Calculated properties

Calculations on the (02-21) facet of GeTe2 (germanium ditelluride) (No. 164) with r2SCAN+rVV10 yield a surface energy of 0.3 J/m².
With r2SCAN meta-GGA, we obtain for the Gd-Cd compound GdCd3 (No. 194) a volume of 24 Å³ per atom.
With r2SCAN meta-GGA, we obtain for TiFeP (Pnma) a volume of 13 Å³ per atom.
With r2SCAN meta-GGA, we obtain for RbTlO2 (rubidium thallium oxide) (No. 166) a net magnetic moment of 0.0 μB per atom.
Calculations on double perovskite Ba2O6SbSc with r2SCAN+rVV10 yield a formation energy of -3.0 eV per atom.
With r2SCAN+U, we obtain for the (120) surface of NdScO3 (Pnma) a surface energy of 1.6 J/m².
With HSE06 hybrid DFT, we obtain for Ag2F5 (silver fluoride) (No. 2) a volume of 16 Å³ per atom. As measured, it has a volume of 13.96 Å³/atom (diffraction).
Calculations on AgGaTe2 (I-42d) with r2SCAN0 yield a volume of 30 Å³ per atom. As measured, it has a volume of 29.51 Å³/atom (diffraction).
With r2SCAN meta-GGA, we obtain for Ba5SrO6 (barium strontium oxide) (No. 12) a formation energy of -2.8 eV per atom.
Calculations on chloromagnesite (anhydrous magnesium chloride) with r2SCAN meta-GGA yield a net magnetic moment of 0.0 μB per atom.
Calculations on CsO4PSr (No. 11) with r2SCAN meta-GGA yield a volume of 19 Å³ per atom.
With the RPA on the spins' coupling (on r2SCAN+U's orbitals), we obtain for Na3FeO3 (P21/c) a lead of parallel spins by the RPA of -132 meV per magnetic atom and a coupling across one anion by the RPA of -66.1 meV.
Calculations on As2Se2Te (No. 12) with HSE06, with r2SCAN's spin-orbit correction yield a theoretical band gap in the cell of 0.93 eV. In experiments on As2Se2Te (amorphous), the optical gap is 1.01 eV (optical absorption edge).
Calculations on SrCeH4 (P4/mmm) with DFT (PBEsol) yield a volume of 14 Å³ per atom.
Calculations on Na2SiO3 (disodium metasilicate) (No. 36) with diffusion Monte Carlo on cohesion (with LDA's fixed nodes) yield a cohesive energy by diffusion Monte Carlo of 5.15 eV per atom.
Calculations on the Sc-W-Tc compound ScWTc2 (No. 225) with r2SCAN meta-GGA yield a formation energy of -0.2 eV per atom.
Calculations on Mg2MnWO6 (R3) (transition: Néel) with HSE06 fit to orders, Monte Carlo yield a Néel temperature by the fit to orders in HSE06 of 9 K.
Calculations on Ge2Sb2Se5 (No. 164) with r2SCAN+rVV10 yield a net magnetic moment of 0.0 μB per atom.
With r2SCAN+rVV10, we obtain for AsInSZn (No. 160) a volume of 24 Å³ per atom.
Calculations on LiSrCl3 (lithium strontium chloride) (No. 161) with r2SCAN meta-GGA yield a net magnetic moment of 0.0 μB per atom.
Calculations on Zr2Mo2C3 (zirconium molybdenum carbide) (No. 166) with the RPA on formation and cohesion (on r2SCAN's orbitals) (remark: from hcp Zr) yield a formation energy by the RPA of -0.58 eV per atom.
Calculations on the (001) facet of Mn13Ge2 (manganese germanide) (No. 2) with r2SCAN meta-GGA yield a surface energy of 1.5 J/m².
Calculations on rock-salt lead monoselenide with r2SCAN+rVV10 yield a theoretical band gap of 0.6 eV. Experimentally, PbSe (Fm-3m) has a band gap of 0.27 eV (cubic, 300 K).
Calculations on ordered Mg0.5Zn0.5Se (No. 115) with r2SCAN+rVV10 yield a density of 4.25 g/cm³, an energy above competing phases of 30 meV/atom and a cohesive energy of 3.35 eV/atom.